Task: estimate the PBE result for W3O8 in Cmmm (-1.5% biaxial strain in the (001) plane).
Answer: theoretical Eg 0.00 eV

Task: estimate the TPSS result for ZnPbSSe in P3m1.
Answer: theoretical Eg 0.89 eV

Task: estimate the GW (G₀W₀@PBE) result for GaScN2 in P3m1.
Answer: theoretical Eg 3.02 eV

Task: estimate the LDA result for Co4HfZrSi4 in P4/mmm (+1.2% uniaxial strain along [110]).
Answer: theoretical Eg 0.00 eV

Task: estimate the PBE result for 4H-Si.
Answer: theoretical Eg 0.59 eV
Experiment gives Si (phase not stated) a band gap of 1.12 eV (298 K, indirect, bulk).

Task: estimate the r²SCAN+rVV10 result for SrCd2As2 in P-3m1 (on the lattice of SrCd2P2).
Answer: theoretical Eg 0.96 eV

Q: What does GW (G₀W₀@PBE) give for LuNbO4 in P-4m2 (at 10 GPa) (remark: doubtful: the step to a band edge, which was taken from another method's bands, may not hold here)?
A: The theoretical Eg is 0.88 eV.

Task: estimate the mBJ result for Pb2SSe in R-3m (+4.5% uniaxial strain along [0001]).
Answer: theoretical Eg 0.81 eV
As measured, unstrained PbS0.5Se0.5 (alloy, Fm-3m) has a band gap of 0.33 eV (300 K).

Task: estimate the HSE06@PBE result for Cd4SiS6 in Cc (+3% shear strain between [010] and [001]).
Answer: theoretical Eg 2.51 eV
In experiments on unstrained Cd4SiS6 (monoclinic, Cc), the band gap is 2.75 eV.

Q: What does HSE06@PBE give for a two-dimensional crystal of SnGeS4?
A: The theoretical Eg is 1.74 eV.

Q: What does GW (G₀W₀@PBE) give for Sc3In2AlN6 in P3m1 (+1.5% biaxial strain in the (0001) plane)?
A: The theoretical Eg is 1.75 eV.

Task: estimate the HSE06 result for Ca2ZrTiO6 in Fm-3m.
Answer: theoretical Eg 4.00 eV

Task: estimate the GW (G₀W₀@PBE) result for rock-salt PbTe in Fm-3m (+1.5% uniaxial strain along [001], other dimensions held).
Answer: theoretical Eg 1.17 eV
In experiments on unstrained PbTe (cubic, Fm-3m), the band gap is 0.29 eV (300 K).

Q: What does HSE06 give for InGaAl2N4 in Cm?
A: The theoretical Eg is 2.96 eV.

Q: What does GFN1-xTB (tight binding) give for W3MoS8 in P-6m2?
A: The theoretical Eg is 0.81 eV.
In experiments on Mo0.25W0.75S2 (alloy, P63/mmc), the optical gap is 1.9 eV (1 layer, reflectance contrast at room temperature).

Task: estimate the PBE+D3(BJ) result for VNbSe4 in P-6m2.
Answer: theoretical Eg 0.00 eV

Q: What does GW (G₀W₀@PBEsol) give for O3-NaRhO2 in R-3m (+1.5% biaxial strain in the (0001) plane)?
A: The theoretical Eg is 2.37 eV.
In the lab, unstrained NaRhO2 (R-3m) shows a band gap of 1.8 eV (298 K, UV-vis diffuse reflectance).

Q: What does rVV10 give for In4TeSeS2 in P3m1 (remark: doubtful: the gap is so narrow that the bands may be crossed or inverted)?
A: The theoretical Eg is 0.08 eV.

Q: What does revPBE give for Ba2ZrTiO6 in Fm-3m (at 5 GPa)?
A: The theoretical Eg is 2.43 eV.
Experiment gives Ba2ZrTiO6 (alloy, Pm-3m) at ambient pressure a band gap of 3.3 eV (diffuse reflectance).

Task: estimate the GFN1-xTB (tight binding) result for AlB3N4 in Pmm2 (at 3 GPa).
Answer: theoretical Eg 1.44 eV

Task: estimate the PBE result for RhNi2Al6 in C2/m (at 15 GPa).
Answer: theoretical Eg 0.00 eV

Task: estimate the PBE result for cubic SrHfO3 in Pm-3m.
Answer: theoretical Eg 3.92 eV
Experiment gives it a band gap of 6.1 eV (cubic perovskite).

Q: What does LDA give for Cd4Zn2S3Se3 in P3m1?
A: The theoretical Eg is 0.32 eV.

Task: estimate the r²SCAN0 result for BaTiO3 in Amm2 (+1.5% uniaxial strain along [010]).
Answer: theoretical Eg 4.81 eV
When unstrained BaTiO3 (tetragonal perovskite) is measured, the band gap is 3.2 eV (approximate value).